First-principles data

With anisotropic Eliashberg theory in r2SCAN, we obtain for HfZrN2 (P4/mmm) a r2SCAN superconducting critical temperature from the anisotropic Eliashberg equations of 14.2 K.
Calculations on Mg2In6Sn (P-1) with anisotropic Eliashberg theory in r2SCAN yield a r2SCAN superconducting critical temperature from the anisotropic Eliashberg equations of 3.7 K.
With anisotropic Eliashberg theory in r2SCAN, we obtain for HfVB$_{4}$ (P6/mmm, No. 191) a r2SCAN superconducting critical temperature from the anisotropic Eliashberg equations of 0.2 K.
Calculations on Sr$_{2}$CaSn$_{2}$N$_{2}$ (P2$_{1}$/m, No. 11) with anisotropic Eliashberg theory in r2SCAN yield a r2SCAN superconducting critical temperature from the anisotropic Eliashberg equations of 0.7 K.
Calculations on Ta6Mo5Pt (Immm) with anisotropic Eliashberg theory in r2SCAN yield a r2SCAN superconducting critical temperature from the anisotropic Eliashberg equations of 0.0 K.
Calculations on Zr8C3O2 (C2/m) with anisotropic Eliashberg theory in r2SCAN yield a r2SCAN superconducting critical temperature from the anisotropic Eliashberg equations of 2.2 K.
Calculations on Y$_{3}$Au$_{7}$Ga$_{4}$ (C2/m, No. 12) with anisotropic Eliashberg theory in r2SCAN yield a r2SCAN superconducting critical temperature from the anisotropic Eliashberg equations of 2.2 K.
With anisotropic Eliashberg theory in r2SCAN, we obtain for CrB-type NbB a r2SCAN superconducting critical temperature from the anisotropic Eliashberg equations of 0.0 K. Experiment gives it a superconducting temperature of 8.25 K (B_f, low-temperature modification).
With anisotropic Eliashberg theory in r2SCAN, we obtain for Sc$_{2}$Hf$_{3}$N$_{4}$ (C2/m, No. 12) a r2SCAN superconducting critical temperature from the anisotropic Eliashberg equations of 2.2 K.
Calculations on Ir$_{5}$In$_{2}$Sn$_{5}$ (I4mm, No. 107) with anisotropic Eliashberg theory in r2SCAN yield a r2SCAN superconducting critical temperature from the anisotropic Eliashberg equations of 0.5 K.
Calculations on Cs2AgCd (R3m) with anisotropic Eliashberg theory in r2SCAN yield a r2SCAN superconducting critical temperature from the anisotropic Eliashberg equations of 0.0 K.
Calculations on Sc$_{2}$AsS (R$\bar{3}$m, No. 166) with anisotropic Eliashberg theory in r2SCAN yield a r2SCAN superconducting critical temperature from the anisotropic Eliashberg equations of 0.0 K.
With anisotropic Eliashberg theory in r2SCAN, we obtain for Nb2SiC (P63/mmc) a r2SCAN superconducting critical temperature from the anisotropic Eliashberg equations of 0.4 K.
Calculations on NiAs-type CuSn (P6$_{3}$/mmc, No. 194) with anisotropic Eliashberg theory in r2SCAN yield a r2SCAN superconducting critical temperature from the anisotropic Eliashberg equations of 0.1 K. In experiments on CuSn (amorphous, metallic glass), the superconducting temperature is 3 K.
With anisotropic Eliashberg theory in r2SCAN, we obtain for Sc$_{2}$SbO (Pmmn, No. 59) a r2SCAN superconducting critical temperature from the anisotropic Eliashberg equations of 0.3 K.
With anisotropic Eliashberg theory in r2SCAN, we obtain for Sn4As3 (R-3m) a r2SCAN superconducting critical temperature from the anisotropic Eliashberg equations of 0.7 K. Measurements on it find a superconducting temperature of 1.14 K (in a structure assigned to a non-centrosymmetric group, by heat capacity, on a single crystal).
Calculations on Sc2Ni2Sn (P4/mbm) with anisotropic Eliashberg theory in r2SCAN yield a r2SCAN superconducting critical temperature from the anisotropic Eliashberg equations of 0.7 K.
With anisotropic Eliashberg theory in r2SCAN, we obtain for NiPd$_{2}$Sn$_{4}$ (R$\bar{3}$m, No. 166) a r2SCAN superconducting critical temperature from the anisotropic Eliashberg equations of 0.0 K.
With anisotropic Eliashberg theory in r2SCAN, we obtain for BaZnSn$_{3}$ (I4mm, No. 107) a r2SCAN superconducting critical temperature from the anisotropic Eliashberg equations of 1.2 K.
Calculations on CaCoSi$_{2}$ (P2$_{1}$/m, No. 11) with anisotropic Eliashberg theory in r2SCAN yield a r2SCAN superconducting critical temperature from the anisotropic Eliashberg equations of 0.0 K.
With anisotropic Eliashberg theory in r2SCAN, we obtain for Sc$_{8}$Se$_{3}$S$_{4}$ (C2/m, No. 12) a r2SCAN superconducting critical temperature from the anisotropic Eliashberg equations of 0.5 K.
Calculations on Pt$_{2}$PdSi (Cmcm, No. 63) with anisotropic Eliashberg theory in r2SCAN yield a r2SCAN superconducting critical temperature from the anisotropic Eliashberg equations of 0.2 K.
With anisotropic Eliashberg theory in r2SCAN, we obtain for Sc$_{5}$As$_{2}$Se$_{4}$ (C2/m, No. 12) a r2SCAN superconducting critical temperature from the anisotropic Eliashberg equations of 0.0 K.
Calculations on AuCu3-type YIn3 (Pm-3m) with anisotropic Eliashberg theory in r2SCAN yield a r2SCAN superconducting critical temperature from the anisotropic Eliashberg equations of 1.0 K. When it is measured, the superconducting temperature is 0.78 K (L1_2).